Computed values

When KLiTa₂O₆ [R3] is calculated with MACE-MPA-0 (machine-learned potential) (remark: without LO-TO splitting), the highest zone-center phonon is 908 cm⁻¹. When calcia (under 9 GPa pressure) is calculated with PBE+D3(BJ) (remark: without LO-TO splitting), the highest zone-center phonon is 333 cm⁻¹. Experimentally, CaO (Fm-3m) at ambient pressure has a highest zone-centre phonon of 311 cm⁻¹. When InAlPAs [Pmm2] (ε_[001] = +1%, uniaxial) is calculated with GGA-PBEsol (remark: without LO-TO splitting), the highest zone-center phonon is 397 cm⁻¹. When niccolite (nickel monoarsenide) ((101̄0)-plane biaxial strain: -1%) is calculated with GGA-PBEsol (remark: without LO-TO splitting), the highest zone-center phonon is 312 cm⁻¹. We ran AM05 on rock-salt AgBr [Fm-3m] (+0.5% biaxial strain in the (111) plane) (remark: without LO-TO splitting) and found that its highest zone-center phonon is 84 cm⁻¹. When unstrained AgBr (Fm-3m) is measured, the highest zone-centre phonon is 85 cm⁻¹ (25 K, far-infrared reflection). We ran optB88-vdW on NaYAsBr [P4/mmm] (-3% biaxial strain in the (001) plane, other dimensions held) (remark: without LO-TO splitting) and found that its highest zone-center phonon is 222 cm⁻¹. When boron subphosphide [R3̄m] is calculated with AM05 (remark: without LO-TO splitting), the highest zone-center phonon is 1060 cm⁻¹. We ran DFT-LDA on cubic niobium(IV) carbide ((001)-plane biaxial strain: +1.6%) (remark: without LO-TO splitting) and found that its highest zone-center phonon is 567 cm⁻¹. In the lab, unstrained NbC (Fm-3m) shows a zone-centre TO phonon of 17 THz (zone-centre optical mode, TO and LO not distinguished). We ran GGA-PBEsol on Li2WO4 [Fd-3m] (+1.2% biaxial strain in the (001) plane) (remark: without LO-TO splitting) and found that its highest zone-center phonon is 923 cm⁻¹. When Zn₃S₂Se [P3m1] is calculated with GGA-PBEsol (remark: without LO-TO splitting), the highest zone-center phonon is 332 cm⁻¹. We ran GGA-PBEsol on TaRhCo₂ [P4/mmm] (remark: without LO-TO splitting) and found that its highest zone-center phonon is 258 cm⁻¹. We ran MACE-MPA-0 (machine-learned potential) on Pb₂BiTaO₆ [P4/mmm] (remark: without LO-TO splitting) and found that its highest zone-center phonon is 759 cm⁻¹.